CaAg2 [P6/mmm] by GGA-PBEsol => E_f -0.24 eV per atom [measured: CaAg2 (Imma): formation enthalpy = -72 kJ/mol (by solution calorimetry)]
NaAl2TaO6 [R-3] by DFT-LDA (remark: doubtful: it includes the strain energy of another functional's geometry) => E_f -3.13 eV per atom
CaLiBi [P63/mmc] by SevenNet-0 (machine-learned potential) => E_f -0.79 eV per atom
IrCoNi2Al4 [Amm2] by r²SCAN (remark: doubtful: it includes the strain energy of another functional's geometry) => E_f -0.75 eV per atom